We ran DFT (LDA) on tetragonal Ba2F2GaO4Sc (space group I4/mmm) and found that its lattice constant a is 5.636 Å, its lattice constant c is 8.218 Å, its density is 6.250 g/cm³, its mean distance to the nearest neighbour is 2.147 Å, its shortest distance from F to its first shell of neighbours is 2.048 Å and its longest distance from F to its first shell of neighbours is 2.061 Å. We ran DFT-PBE on cubic CaO3V (at a pressure of 12 GPa) and found that its lattice constant a is 3.733 Å, its density is 4.438 g/cm³ and its mean distance to the nearest neighbour is 2.021 Å. Measurements on CaO3V (cubic perovskite, Pm-3m) at ambient pressure find a = 3.76 Å. Measurements on CaO3V (perovskite type, Pnma) at ambient pressure find a density of 4.291 g/cm³ (X-ray cell volume). We ran DFT-PBE on trigonal ordered Sn0.25Si0.25Ge0.5 (space group P3m1) (-3% [1-100] uniaxial strain) and found that its lattice constant a is 4.095 Å, its lattice constant c is 20.61 Å, its density is 4.768 g/cm³, its mean distance to the nearest neighbour is 2.490 Å, its shortest distance from Si to its first shell of neighbours is 2.419 Å and its longest distance from Si to its first shell of neighbours is 2.514 Å. When orthorhombic FeMn2Ni12Pt (space group Pmmm) is calculated with DFT-PBEsol, the lattice constant a is 3.516 Å, the lattice constant b is 7.068 Å, the lattice constant c is 7.082 Å, the density is 10.05 g/cm³ and the mean distance to the nearest neighbour is 2.468 Å. When monoclinic AlLu4NbO10 (space group Cc) (-2.4% (100) biaxial strain) is calculated with DFT-PBE, the lattice constant a is 15.08 Å, the lattice constant b is 6.689 Å, the lattice constant c is 10.38 Å, the density is 7.229 g/cm³, the mean distance to the nearest neighbour is 1.934 Å and the shortest distance from Nb to its first shell of neighbours is 1.828 Å. We ran DFT-PBEsol on monoclinic ordered Sn1.5Ge0.5SiN4 (space group Pm) (+0.75% (010) biaxial strain) and found that its lattice constant a is 8.309 Å, its lattice constant b is 3.168 Å, its lattice constant c is 8.366 Å, its density is 5.133 g/cm³, its mean distance to the nearest neighbour is 1.846 Å and its shortest distance from N to its first shell of neighbours is 1.740 Å. We ran DFT-PBEsol on hexagonal CFKO3Sr (space group P-6m2) (+4.5% [0001] uniaxial strain) and found that its lattice constant a is 5.206 Å, its lattice constant c is 4.906 Å, its density is 2.966 g/cm³, its mean distance to the nearest neighbour is 1.870 Å, its shortest distance from Sr to its first shell of neighbours is 2.453 Å and its longest distance from Sr to its first shell of neighbours is 2.611 Å. Measurements on unstrained CFKO3Sr (P-6m2) find a = 5.26, c = 4.696 Å (293 K, diffraction). When hexagonal barium disilicide (space group P6/mmm) (+1% [1-100] uniaxial strain) is calculated with DFT-PBEsol, the lattice constant a is 4.127 Å, the lattice constant c is 5.005 Å, the density is 4.388 g/cm³, the mean distance to the nearest neighbour is 2.728 Å, the shortest distance from Ba to its first shell of neighbours is 3.440 Å and the longest distance from Ba to its first shell of neighbours is 3.467 Å. Experiment gives unstrained BaSi2 (P6/mmm) a = 4.39, c = 4.83 Å (diffraction). Experiment gives unstrained BaSi2 (orthorhombic BaSi2 type, Pnma) a density of 3.68 g/cm³. We ran DFT-PBEsol on monoclinic Ge2IrNi2PdSi2 (space group Pm) and found that its lattice constant a is 5.327 Å, its lattice constant b is 3.457 Å, its lattice constant c is 5.989 Å, its density is 9.294 g/cm³, its mean distance to the nearest neighbour is 2.349 Å and its β of the conventional cell is 90.15 °. We ran DFT-PBE on orthorhombic ordered Ba0.5Sr0.5TiO3 (space group Amm2) (+1.5% [010] uniaxial strain) and found that its lattice constant a is 3.950 Å, its lattice constant b is 8.038 Å, its lattice constant c is 8.158 Å, its density is 5.343 g/cm³, its mean distance to the nearest neighbour is 2.085 Å and its shortest distance from Ba to its first shell of neighbours is 2.792 Å. We ran DFT-PBE on cubic C3GeSi4 (space group P-43m) and found that its lattice constant a is 4.698 Å, its density is 3.538 g/cm³ and its mean distance to the nearest neighbour is 2.010 Å. We ran PBE+U on orthorhombic O15Rb2V5Y (space group Cmmm) and found that its lattice constant a is 9.899 Å, its lattice constant b is 14.81 Å and its lattice constant c is 3.787 Å. When rhombohedral ordered In0.6Al0.4As0.8Sb0.2 (space group R3m) is calculated with DFT-PBE, the lattice constant a is 4.303 Å, the lattice constant c is 53.06 Å, the density is 4.801 g/cm³ and the mean distance to the nearest neighbour is 2.602 Å. When WMo7 (space group P2/m) is calculated with DFT-PBE, the lattice constant a is 2.742 Å, the lattice constant b is 8.952 Å, the lattice constant c is 5.247 Å, the density is 11.20 g/cm³, the mean distance to the nearest neighbour is 2.739 Å and the β of the conventional cell is 100.0 °. When monoclinic GePdPt3Si3 (space group Pm) is calculated with DFT-r2SCAN, the lattice constant a is 5.657 Å, the lattice constant b is 3.594 Å, the lattice constant c is 6.043 Å, the density is 11.47 g/cm³, the mean distance to the nearest neighbour is 2.433 Å and the β of the conventional cell is 90.12 °. We ran DFT-PBEsol on PtHg4 (space group Im-3m) and found that its lattice constant a is 6.245 Å, its density is 13.60 g/cm³ and its mean distance to the nearest neighbour is 2.704 Å. Measurements on it find a = 6.18 Å. When WSTe (space group Cm) (-1.6% uniaxial strain along [100]) is calculated with PBE+D3(BJ), the lattice constant a is 13.35 Å, the lattice constant b is 3.339 Å, the lattice constant c is 10.24 Å, the density is 8.978 g/cm³, the mean distance to the nearest neighbour is 2.501 Å and the shortest distance from S to its first shell of neighbours is 2.390 Å. We ran PBE+U on triclinic Fe2Ge3NaO9 (space group P-1) and found that its lattice constant a is 6.968 Å, its lattice constant b is 7.720 Å and its lattice constant c is 7.737 Å. We ran DFT-PBEsol on monoclinic ordered Sn0.25Si0.75O2 (space group C2) and found that its lattice constant a is 7.218 Å, its lattice constant b is 7.180 Å, its lattice constant c is 7.238 Å, its density is 2.930 g/cm³, its mean distance to the nearest neighbour is 1.651 Å and its β of the conventional cell is 90.40 °. When orthorhombic ordered Ta0.5Nb0.5WSe4 (space group Pmm2) (-1.2% (010) biaxial strain) is calculated with r²SCAN+D3(BJ), the lattice constant a is 3.332 Å, the lattice constant b is 13.00 Å, the lattice constant c is 5.787 Å, the density is 8.432 g/cm³, the mean distance to the nearest neighbour is 2.548 Å and the shortest distance from Ta to its first shell of neighbours is 2.548 Å. When ZrCu2Cd (space group Fm-3m) is calculated with DFT-PBE, the lattice constant a is 6.416 Å, the density is 8.318 g/cm³ and the mean distance to the nearest neighbour is 2.778 Å. When In3Ga4As3Sb4 (space group R3m) (+3% uniaxial strain along [0001]) is calculated with DFT-PBE, the lattice constant a is 4.363 Å, the lattice constant c is 77.58 Å, the density is 5.202 g/cm³, the mean distance to the nearest neighbour is 2.652 Å, the shortest distance from Ga to its first shell of neighbours is 2.529 Å and the longest distance from Ga to its first shell of neighbours is 2.749 Å. We ran DFT-PBE on monoclinic ordered Ge1.5Si1.5N4 (space group C2) (+2% (010) biaxial strain) and found that its lattice constant a is 9.622 Å, its lattice constant b is 6.550 Å, its lattice constant c is 6.753 Å, its density is 4.527 g/cm³, its mean distance to the nearest neighbour is 1.783 Å and its shortest distance from Si to its first shell of neighbours is 1.749 Å. When CdHgS2 (space group P3m1) (+1% uniaxial strain along [11-20]) is calculated with DFT-PBEsol, the lattice constant a is 4.142 Å, the lattice constant c is 13.49 Å, the density is 6.205 g/cm³, the mean distance to the nearest neighbour is 2.537 Å, the shortest distance from S to its first shell of neighbours is 2.530 Å and the longest distance from S to its first shell of neighbours is 2.554 Å.